First-principles data

* Hf9Si9C16P2 (space group Cm), middle pair: DFT-LDA (remark: doubtful: it includes the strain energy of another functional's geometry) defect pairing energy (negative when pairing is favourable) 2.190 eV
* elemental ruthenium (Ru) (space group Fm-3m), (111) facet, 19.8 Å film: DFT (PBE) work function 4.9 eV [measured: Ru (hcp, P63/mmc): work function = 4.71 eV (298 K)]
* CdZnSSe (space group P3m1): PBE0@PBE calculated band gap E_g 2.8 eV [measured: Cd0.5Zn0.5S0.5Se0.5 (wurtzite, P63mc): band gap = 2.43 eV (film, 300 K, optical transmission)]
* In4Se3S (space group Cm): PBE+D3(BJ) E_f -0.5 eV atom⁻¹
* In2GaSb2Bi (space group Imm2), (010) facet, 4.6 Å film: DFT (PBEsol) calculated band gap E_g 0.6 eV
* B20 cobalt monogermanide, substitutional As on the Ge site, 1 in 16: DFT (PBE) (remark: doubtful: it includes the strain energy of another functional's geometry) substitution energy E_sub 0.4 eV
* Sc2In2AlGaN6 (space group Pm): MACE-MPA-0+D3(BJ) (machine-learned potential) bulk modulus B_0 214 GPa
* 2D layered caesium antimony iodide: PET-OMat-S (machine-learned potential) E_f -1.0 eV atom⁻¹
* L12 CuPt3 (space group Pm-3m), neutral Cu-on-Pt antisite, 32-atom cell: DFT (PBE) avg. 1NN radial relaxation around the defect (+ outward, − inward) -0.024 angstrom, maximum displacement of a host atom from its unrelaxed position 0.024 angstrom
* Ta2CAl (space group R-3m), (11-20) facet, 4.6 Å film: DFT (PBEsol) work function 3.8 eV
* Ti2NbMoN4 (space group P-3m1), neutral antisite Mo on the Nb sublattice, 32-atom cell, from the pure elements: DFT (PBEsol) formation energy 0.8 eV
* Ni2Ge (space group P63/mmc), (11-20) surface, 4.0 Å film: revPBE work function 4.4 eV
* AlBN2 (space group P-4m2), substitutional In on the Al site, 1 in 8: LAK (remark: doubtful: it includes the strain energy of another functional's geometry) substitution energy E_sub 5.0 eV
* 3R-moly disulfide (space group R3m), nanosheet, 4 layers: HSE06@PBE (remark: doubtful) ionization potential (IP) 5.2 eV [measured: MoS2 (2H monolayer, P63/mmc): ionisation energy = 6.02 eV (monolayer, UPS)]
* pyrophanite (manganese metatitanate): DFT (PBE) maximum site-projected spin moment 4.315 μB [measured: ordered moment = 4.55 μB (I, for Mn, neutron diffraction)]
* Sn2SiGeO8 (space group Immm): DFT-LDA m_e* 0.23 m0
* CdHgSTe (space group P3m1): DFT (PBEsol) bulk modulus B_0 48 GPa
* Pb, (0001) film, about 15 Å thick: DFT-LDA calculated band gap E_g 0.0 eV
* trirutile magnesium antimonate, (100) facet, 7.1 Å film: PET-OMat-S+D3(BJ) (machine-learned potential) surface energy σ 1.5 J m⁻²
* Nb4N5 (space group I4/m): DFT (PBE) mean atomic volume 11 A^3/atom [measured: volume = 11.28 Å³/atom (diffraction)]
* Ge2BiSbTe5 (space group Cm), (010) facet, 6.1 Å film: DFT-LDA (remark: doubtful: it includes the strain energy of another functional's geometry) surface energy σ 0.2 J m⁻²
* Cs3As2I9 (space group P-3m1): DFT (PBE) mean atomic volume 46 A^3/atom
* Cu2InGaO4 (space group P-3m1), Hg substituting for Ga, 1 in 4: DFT (PBE) (remark: doubtful: it includes the strain energy of another functional's geometry) substitution energy E_sub 4.1 eV
* AlB4N3P2 (space group Cm), neutral N vacancy defect (site 2 of 3), 30-atom cell, from the pure elements: optB88-vdW (remark: doubtful: it includes the strain energy of another functional's geometry) formation energy 4.0 eV